Within WC, 3C-SiC is found to have a volume of 10.5 Å³ per atom. In experiments on it, the volume is 10.35 Å³/atom (diffraction).
TaWRh₃Co₃ [P-4m2, #115] was studied in DFT-PBE, where its density equals 13.31 g/cm³, its mean distance to the nearest neighbour equals 2.607 Å, its lattice constant a equals 3.749 Å, its lattice constant c equals 7.549 Å and its mean distance from the Ta site to its 12 nearest neighbours equals 2.701 Å.
purple plague (Al₂Au) [Fm-3m, #225] was studied in DFT-PBEsol, where its lowest optical phonon at the zone centre (negative if imaginary) equals 230.4 cm⁻¹.
hexagonal La₂O₂S (-0.75% equibiaxial strain in (0001)) was studied in DFT-PBE, where its lattice constant a equals 4.033 Å, its lattice constant c equals 7.008 Å, its density equals 5.752 g/cm³, its mean distance to the nearest neighbour equals 2.541 Å, its shortest distance from S to its first shell of neighbours equals 3.045 Å and its longest distance from S to its first shell of neighbours equals 3.045 Å. When unstrained La2O2S (hexagonal, P-3m1) is measured, a = 4.051, c = 6.943 Å and the density is 5.75 g/cm³.
Ruddlesden–Popper Sr₂FeO₃F (+0.5% equibiaxial strain in (001)) was studied in DFT-r2SCAN, where its largest spin moment on one atom equals 3.949 μB.
Within DFT-PBEsol, a sheet of TaWS₄ (uniaxially strained in-plane by +0.75%, normal to a shortest lattice vector) is found to have a lattice constant a of 3.225 Å, a lattice constant b of 5.655 Å, a mean distance to the nearest neighbour of 2.416 Å, a height between the outermost atoms of 3.115 Å, a shortest distance from Ta to its first shell of neighbours of 2.435 Å and a longest distance from Ta to its first shell of neighbours of 2.462 Å.
B₂S₂Te [I4₁md, #109] ([110] axis strained by -3.6%, remaining dimensions unchanged) was studied in revPBE, where its calculated smallest direct gap equals 1.658 eV.
MnZnSb₂O₇ [C2, #5] was studied in DFT-PBE, where its lattice constant a equals 6.383 Å, its lattice constant b equals 9.667 Å, its lattice constant c equals 5.371 Å, its density equals 4.792 g/cm³, its mean distance to the nearest neighbour equals 1.960 Å and its β of the conventional cell equals 95.65 °.
Within DFT-PBEsol, MoCrB4 [P6/mmm] (+1.5% uniaxial strain along [1-100]) is found to have a magnetic moment of 0.00 μB per atom.
Within DFT-PBE, LaNiSi [I4₁md, #109] is found to have a lattice constant a of 4.189 Å, a lattice constant c of 14.02 Å, a density of 6.091 g/cm³ and a mean distance to the nearest neighbour of 2.607 Å. Measurements on it find a = 4.178, c = 14.066 Å (powder XRD).
Within DFT (LDA), ZrPCl [P3m1, #156] (-2.4% equibiaxial strain in (0001)) is found to have a volume of 21.2 Å³ per atom.
Zn₂LaTaN₄ [I-4m2, #119] (under 6 GPa pressure) was studied in DFT-PBEsol, where its volume equals 12.4 Å³ per atom.
Within DFT-r2SCAN, In2Ga2AlSb5 [R3m] (+0.75% biaxial strain in the (0001) plane) is found to have a volume of 31.9 Å³ per atom.
Within DFT-PBEsol, SrPbZr₂O₆ [Pmm2, #25] (uniaxial strain ∥ [010]: +0.5%) is found to have a volume of 14.4 Å³ per atom.
Within revPBE, PtNi₃Al₄ [P4/mmm, #123] (+0.8% equibiaxial strain in (001)) is found to have a calculated band gap of 0.00 eV.
AuBiS4 [P2/m] was studied in DFT-PBEsol, where its density equals 6.483 g/cm³, its mean distance to the nearest neighbour equals 2.364 Å, its lattice constant a equals 5.181 Å, its lattice constant b equals 3.742 Å, its lattice constant c equals 7.059 Å and its β of the conventional cell equals 91.56 °.
Within rev-vdW-DF2, MoVSeTe₃ [P3m1, #156] is found to have a volume of 23.9 Å³ per atom.
TaSi [Pnma, #62] was studied in DFT-r2SCAN, where its density equals 11.43 g/cm³, its mean distance to the nearest neighbour equals 2.496 Å, its lattice constant a equals 6.408 Å, its lattice constant b equals 3.825 Å, its lattice constant c equals 4.954 Å and its mean distance from the Ta site to its 7 nearest neighbours equals 2.638 Å.
Within DFT-PBE, MnPt₃O₈ [C2/m, #12] (+1.5% equibiaxial strain in (001)) is found to have a longest distance from Pt to its first shell of neighbours of 2.048 Å and a strain normal to the (001) plane of -1.823 %.
Within DFT-r2SCAN, K2IrMoO6 [P4/mmm] is found to have a formation energy of -1.70 eV per atom.
Ba2ZrTiO6 [P4mm] was studied in GW (G₀W₀@PBE), where its calculated smallest direct gap equals 3.963 eV.
Within revTPSS, Mg4SnSiO8 [P3m1] (+1% uniaxial strain along [0001]) is found to have a volume of 11.5 Å³ per atom.
Within DFT-PBEsol, Ca₃GeS [Imma, #74] is found to have a volume of 27.5 Å³ per atom.
Within GFN1-xTB (tight binding), SnSi₄C₅ [P3m1, #156] (uniaxial strain ∥ [0001]: -1%) is found to have a volume of 11.6 Å³ per atom.
Within DFT-r2SCAN, cubic perovskite RbCaF₃ is found to have a shear modulus (Hill average) of 29.79 GPa, a Young's modulus (Hill average) of 75.84 GPa, an elastic constant C11 of 124.0 GPa, an elastic constant C12 of 21.49 GPa and an elastic constant C44 of 20.38 GPa. Experimentally, RbCaF3 (Pm-3m) has a shear modulus of 27.28 GPa (cubic perovskite, 298 K, Hill average of measured single-crystal elastic constants, ultrasonic pulse).
Within DFT-r2SCAN, W2IrCo5 [Amm2] (on the lattice of Ta2IrCo5) is found to have a density of states within about 0.2 eV of the Fermi level of 0.522 states/eV per atom, a spin polarisation near the Fermi level of 12.83 % and a largest spin moment on one atom of 1.122 μB.
Cs₂PbCdBr₆ [P4/mmm, #123] (under 1.5 GPa pressure) was studied in DFT-PBE, where its calculated band gap equals 0.62 eV.
PbMg₄SeTe₄ [R3m, #160] was studied in DFT-HSE06, where its calculated band gap equals 1.96 eV.
LaScAl₂O₆ [P4/mmm, #123] was studied in MACE-MPA-0 (machine-learned potential), where its shear modulus (Hill average) equals 104.3 GPa, its Young's modulus (Hill average) equals 266.4 GPa, its elastic constant C11 equals 325.3 GPa, its elastic constant C12 equals 145.9 GPa, its elastic constant C13 equals 124.2 GPa and its elastic constant C33 equals 352.0 GPa.
Within DFT-PBEsol, γ-TaNO (uniaxial strain ∥ [010]: -0.5%) is found to have a calculated band gap of 2.22 eV. When unstrained TaNO (C2/m) is measured, the band gap is 2.03 eV (powder, optical).
Cr₂TaNbO₈ [Imm2, #44] was studied in SCAN (remark: doubtful: it includes the strain energy of another functional's geometry), where its formation energy equals -2.81 eV per atom.
Within SevenNet-0 (machine-learned potential), WMnO₄ [Cmmm, #65] is found to have a lowest optical phonon at the zone centre (negative if imaginary) of -28.69 cm⁻¹.